First-principles data

1. Pt9AuSn2 (P4/mmm, no. 123), +3% biaxial strain in the (001) plane: HSE06 (remark: doubtful) strain energy 10.72 meV/atom
2. CrHfCN (I-4m2, no. 119): MACE-MPA-0 (machine-learned potential) cell volume per atom 10.3 A^3/atom
3. CuIn3Sb2Te2 (P-4m2, no. 115): LDA computed energy gap 0.00 eV
4. TiCu2Al (P4/mmm, no. 123): r²SCAN cell volume per atom 13.5 A^3/atom; vs experiment: TiCu2Al (Fm-3m): volume 13.66 Å³/atom (diffraction)
5. CsBaBi (P4/nmm, no. 129), at 3 GPa: GLLB-SC hole effective mass (harmonic mean over directions) 0.749 m0
6. NaCaCoH6 (F-43m, no. 216): optB88-vdW computed energy gap 1.98 eV
7. Cd2WVN4 (P-6m2): GGA-PBEsol total magnetic moment per atom 0.05 Bohr magnetons per atom
8. Hf3Br2Cl4 (P3m1), -2.25% biaxial strain in the (0001) plane: GLLB-SC hole effective mass (harmonic mean over directions) 0.593 m0
9. Mg2Zn2S3Te (R3m): SevenNet-l3i5 (machine-learned potential) heat of formation -0.91 eV per atom
10. C10H12N2O8Te2 (P-1): rVV10 cell volume per atom 10.9 A^3/atom
11. CaMn2O3 (Cmmm, no. 65): BEEF-vdW total magnetic moment per atom 1.20 Bohr magnetons per atom
12. RhCo2CuAl4 (R-3m): LAK electronic density of states near the Fermi level (within about 0.2 eV) 0.659 states/eV per atom
13. Pb6SSeTe4 (Cm, no. 8): GGA-PBEsol (remark: doubtful) average electron effective mass 0.14 m0
14. BaSrZr2O6 (Imm2), -2% uniaxial strain along [100]: rSCAN strain energy 4.479 meV/atom, uniaxial stress (tension positive) -4.799 GPa
15. ordered In0.6Ga0.4P (C2, no. 5): GGA-PBEsol hole effective mass (harmonic mean over directions) 0.159 m0
16. Pb3Be3S2Se4 (Cm, no. 8), +1.5% uniaxial strain along [010]: PET-OMAD-S (machine-learned potential) cell volume per atom 24.4 A^3/atom
17. Co7Ag (P-6m2, no. 187), +2.4% uniaxial strain along [11-20]: r²SCAN total magnetic moment per atom 1.55 Bohr magnetons per atom
18. GaB2NSb2 (P3m1): r²SCAN incompressibility 104 GPa
19. LiInO2 (R-3m): optPBE-vdW average electron effective mass 0.32 m0
20. tetragonal pentatungsten trisilicide, -0.8% biaxial strain in the (110) plane: r2SCAN+SOC electronic density of states near the Fermi level (within about 0.4 eV) 0.522 states/eV per atom
21. Na2CuF4 (P21/c): r²SCAN cell volume per atom 11.9 A^3/atom; vs experiment: volume 12.26 Å³/atom (diffraction)
22. YSe (yttrium monoselenide) (F-43m, no. 216): r²SCAN v_L (polycrystal) 3.947 km s⁻¹, isotropic aggregate V_S 1.439 km s⁻¹, θ_D from elastic constants 152.6 K
23. CaZn3In (I4mm): MACE-MPA-0 (machine-learned potential) cell volume per atom 21.4 A^3/atom
24. CaFe2C2 (I4/mmm, no. 139), at 2 GPa: MACE-MPA-0 (machine-learned potential) cell volume per atom 11.7 A^3/atom
25. NbRu2Al (P4/mmm, no. 123), -1.5% biaxial strain in the (100) plane, other dimensions held: MACE-MPA-0 (machine-learned potential) strain energy 13.54 meV/atom, average in-plane stress (tensile positive) -10.06 GPa
26. CrFeH (Pmma, no. 51), +0.75% biaxial strain in the (100) plane: r²SCAN cell length a 4.076 angstrom, cell parameter along the b axis 2.600 angstrom, unit-cell edge length c 4.397 angstrom, theoretical density 7.759 g/cm³, mean nearest-neighbour (NN) spacing 1.812 angstrom, shortest Cr–X distance (X in the first shell) 1.865 angstrom
27. Y2Fe2In (Cmmm, no. 65): HSE06 θ_D from elastic constants 275.4 K
28. NbNiSi3 (Cmmm, no. 65), +0.8% uniaxial strain along [001]: r²SCAN cell length a 3.819 angstrom, cell parameter along the b axis 20.16 angstrom, unit-cell edge length c 3.712 angstrom, theoretical density 5.479 g/cm³, mean nearest-neighbour (NN) spacing 2.277 angstrom, shortest Nb–X distance (X in the first shell) 2.722 angstrom
29. Fe2PtNiN (P4/mmm, no. 123): GGA-PBEsol heat of formation -0.20 eV per atom
30. Cs2Ca2H2Cl3F (Cmme): r2SCAN+SOC E − E(Fmmm ordering) -2.646 meV/atom
31. MgTlAlTe4 (I-4, no. 82): r²SCAN incompressibility 26 GPa
32. tetragonal perovskite strontium stannate: GGA-PBEsol cell volume per atom 13.2 A^3/atom; vs experiment: SrSnO3 (Pnma): volume 13.13 Å³/atom (diffraction)